Calculated properties

When LaYSc₂O₆ (No. 8) (uniaxial strain ε = +2.25% along [100]) is calculated with PBEsol, the average volume per atom is 13.2 Å³ per atom. We ran r2SCAN on RuWCN (No. 187) and found that its calculated E_gap is 0.00 eV. When BaAu₅ (No. 191) (uniaxial strain ε = +1.5% along [11̄00]) is calculated with r2SCAN (remark: doubtful: the k-mesh, or the interpolation on it, may be too coarse), the DOS near EF (about ±0.2 eV) is 0.446 states/eV per atom. We ran PBE on Li₆MnCl₈ (No. 225) and found that its K0 is 28 GPa. When Co₂CrCGe (No. 63) is calculated with PBE, the average volume per atom is 10.9 Å³ per atom. When PtTe₂ (No. 164) (at p = 4.5 GPa) is calculated with r2SCAN+rVV10, the calculated E_gap is 0.00 eV. Experiment gives PtTe2 (1T monolayer, P-3m1) a band gap of 0.51 eV (monolayer, film, scanning tunneling spectroscopy). We ran PBEsol on MgCuAl₄O₈ (No. 216) (uniaxial strain ε = -1% along [001]) and found that its average volume per atom is 9.5 Å³ per atom. We ran r2SCAN+D3(BJ) on ordered MoSe₁.₂₅Te₀.₇₅ (No. 6) and found that its formation energy is -0.57 eV atom⁻¹. When TiCu (No. 166) is calculated with AM05, the calculated E_gap is 0.00 eV. We ran PET-OMat-S (machine-learned potential) on Y₂Hf₂O₇ pyrochlore (uniaxial ε_[110] = +1%, ε⊥ = 0) and found that its strain energy per atom is 1.197 meV/atom and its uniaxial stress σ (positive in tension) is 2.868 GPa. When CoRuCuAl (No. 119) is calculated with SevenNet-l3i5 (machine-learned potential) (remark: doubtful: it relaxed to a cell whose proportions differ from the given one's by over 8%), the C44 is 51.80 GPa and the νH is 0.408. When MgAl₂NbO₆ (No. 155) is calculated with LDA, the formation energy is -2.97 eV atom⁻¹. We ran PBE on IrCoNi2Si8 (P2/m) and found that its DOS near EF (about ±0.4 eV) is 0.231 states/eV per atom. We ran HSE06@PBE on InAlO3 (P63/mmc) (-1% biaxial strain in the (10-10) plane) and found that its calculated E_gap is 3.81 eV. When ZrSi5N8 (R-3m) is calculated with PBEsol, the mass density is 4.416 g/cm³, the avg. NN distance rNN is 1.845 Å, the cell parameter a is 5.644 Å, the c-axis lattice parameter is 14.05 Å and the ⟨dNN⟩ (Zr site, 6-fold coordination) is 2.091 Å. We ran SevenNet-0 (machine-learned potential) on ordered Ge₁.₅Si₁.₅N₄ (No. 166) (+0.5% (0001) biaxial strain) and found that its strain energy per atom is 0.982 meV/atom and its mean in-plane stress σ∥ (positive = tensile) is 3.212 GPa. When TlGaSeTe (No. 187) is calculated with PBE+D3(BJ), the formation energy is -0.22 eV atom⁻¹. We ran PBE on CdIn (P-6m2) and found that its wavenumber of the lowest-lying optical phonon at the Brillouin zone centre (negative if imaginary) is 24.16 1/cm. We ran PBEsol on CoPdSi2 (P21) and found that its shortest Si nearest-neighbour distance is 2.344 Å and its distance from silicon to the furthest atom in its first coordination sphere is 2.985 Å. When KLaTi2O6 (Amm2) (+0.5% biaxial strain in the (001) plane) is calculated with PBEsol, the wavenumber of the lowest-lying optical phonon at the Brillouin zone centre (negative if imaginary) is -34.77 1/cm. When rutile (TiO₂) (-1% (001) biaxial strain) is calculated with Buckingham (force field), the strain energy per atom is 2.931 meV/atom and the mean in-plane stress σ∥ (positive = tensile) is -4.708 GPa. We ran PBE on MnCdTe2 (R3m) (remark: not the ground state) and found that its maximum spin magnetic moment on a single atom is 4.165 Bohr magnetons. When double perovskite LiSr₂ReO₆ (No. 225) is calculated with MACE-MPA-0 (machine-learned potential), the GH is 47.90 GPa, the Young's modulus (Voigt–Reuss–Hill average) is 122.7 GPa, the C11 is 136.5 GPa, the C12 is 71.71 GPa, the C44 is 62.24 GPa and the νH is 0.281. When Ti₂IrPdSi₄ (No. 6) is calculated with LAK (remark: doubtful: it includes the strain energy of another functional's geometry), the formation energy is -0.41 eV atom⁻¹.